ordered Hf₀.₆Zr₀.₄N (space group C2/m, #12), -2.4% uniaxial strain along [001]
functional: SevenNet-0 (machine-learned potential)
volume: 11.8 Å³ per atom

diamond-cubic Ge (space group Fd-3m)
functional: r2SCAN meta-GGA
volume: 22.9 Å³ per atom
measured: volume 22.63 Å³/atom (298 K, diffraction)

VNiCu (space group Imm2), -1.5% uniaxial strain along [001]
functional: DFT-LDA
volume: 10.9 Å³ per atom

CuAu-ordered In₀.₅Ga₀.₅Sb
functional: optB86b-vdW
volume: 32.3 Å³ per atom

NbReB (space group Fmmm), -1.5% uniaxial strain along [001]
functional: DFT (PBE)
volume: 12.5 Å³ per atom

TaVO₅ (space group I4mm, #107), at 2 GPa
functional: DFT (PBE)
volume: 17.0 Å³ per atom
measured: TaVO5 (Pnma) at ambient pressure: volume 16.19 Å³/atom (diffraction)

Mg₂GeO₄ (space group P3̄m1, #164), -1% biaxial strain in the (0001) plane
functional: rigid-ion Morse (force field)
volume: 11.2 Å³ per atom
measured: unstrained Mg2GeO4 (Fd-3m): volume 10.01 Å³/atom (diffraction)

Pb3ZrTi2O9 (space group Pmm2)
functional: SevenNet-l3i5 (machine-learned potential)
volume: 14.5 Å³ per atom

NaScBi₂Sb₂ (space group Pm, #6)
functional: r2SCAN meta-GGA
volume: 28.1 Å³ per atom

K₂TeBrF₆ (space group Fm3̄m, #225), at 1 GPa
functional: r2SCAN meta-GGA
volume: 22.4 Å³ per atom

Ti₂NbCo₄Al₅ (space group Pm, #6)
functional: DFT (PBEsol)
volume: 13.4 Å³ per atom

β-Ge₃N₄, -2.4% biaxial strain in the (0001) plane
functional: DFT (PBEsol)
volume: 11.9 Å³ per atom

MnGa₂S₄ (space group I4̄, #82)
functional: MACE-MPA-0 (machine-learned potential)
volume: 22.3 Å³ per atom
measured: MnGa2S4 (C2/c): volume 20.77 Å³/atom (diffraction)

Na2CdHfO4 (space group I-4m2), at 3 GPa
functional: PET-OMat-S (machine-learned potential)
volume: 12.5 Å³ per atom

PbGe₄S₅ (space group I4/mmm, #139)
functional: DFT-LDA
volume: 20.0 Å³ per atom

HfSnSSe₃ (space group P3m1, #156), -1.5% biaxial strain in the (0001) plane
functional: PET-OMAD-S+D3(BJ) (machine-learned potential)
volume: 22.3 Å³ per atom

Ga4TeSeS2 (space group P3m1)
functional: PBE+D3(BJ)
volume: 24.4 Å³ per atom

ZrSiC₂ (space group P6₃mc, #186), -3% biaxial strain in the (10-10) plane
functional: PET-OMat-S (machine-learned potential)
volume: 13.1 Å³ per atom

rutile SnO2 (space group P42/mnm), +2% biaxial strain in the (001) plane
functional: DFT (PBEsol)
volume: 12.5 Å³ per atom
measured: unstrained SnO2 (P42/mnm): volume 11.92 Å³/atom (diffraction)

Sn₂SbI (space group P3m1, #156)
functional: SCAN
volume: 37.8 Å³ per atom

Sc₃W₃Bi₂ (space group Amm2, #38), at 2 GPa
functional: DFT (PBE)
volume: 20.8 Å³ per atom

Ba4BiSb (space group I4mm), -2% biaxial strain in the (001) plane
functional: AM05
volume: 41.1 Å³ per atom

vacancy-ordered double perovskite Cs₂PbCl₆, at 6 GPa
functional: DFT-LDA
volume: 24.0 Å³ per atom
measured: Cs2PbCl6 (Fm-3m) at ambient pressure: volume 31.39 Å³/atom (diffraction)

FePt (space group R3̄m, #166)
functional: MACE-MPA-0 (machine-learned potential)
volume: 14.2 Å³ per atom
measured: FePt (P4/mmm): volume 13.70 Å³/atom (diffraction)

TaSi₃C₂Ge₂ (space group P3m1, #156)
functional: GFN1-xTB (tight binding)
volume: 15.4 Å³ per atom

CdSnSbBi (space group R3m, #160), -0.75% biaxial strain in the (0001) plane
functional: DFT (PBEsol)
volume: 35.3 Å³ per atom

Ba₄As₃ (space group I4̄3d, #220)
functional: r2SCAN meta-GGA
volume: 35.5 Å³ per atom

Ba₂YNbO₆ (space group P4/mmm, #123), P4/mmm order with 67% unlike pairs
functional: revPBE
volume: 16.0 Å³ per atom
measured: Ba2YNbO6 (Fm-3m): volume 14.99 Å³/atom (diffraction)

TiTaO₄ (space group Pmn2₁, #31), +2% biaxial strain in the (100) plane
functional: DFT (PBE)
volume: 11.8 Å³ per atom

Ag₃CuI₄ (space group P4̄3m, #215), +2.4% biaxial strain in the (110) plane
functional: DFT (PBE)
volume: 34.9 Å³ per atom

L10 AuCu (space group P4/mmm, #123), +1% biaxial strain in the (001) plane
functional: DFT (PBEsol)
volume: 14.5 Å³ per atom
measured: unstrained AuCu (P4/mmm): volume 14.39 Å³/atom (diffraction)

FePtNi (space group I4mm, #107)
functional: DFT (PBE)
volume: 13.0 Å³ per atom